Experimentally, HfC (Fm-3m) has a = 4.64 Å (powder, X-ray diffraction). Calculations on rock-salt HfC (space group Fm-3m) with PBE yield a length of lattice vector a of 4.655 Å.
When Ba6Ge25 (P4132) is measured, a = 14.563 Å (298 K, XRD). Calculations on Ba6Ge25 clathrate with revPBE yield a length of lattice vector a of 14.934 Å.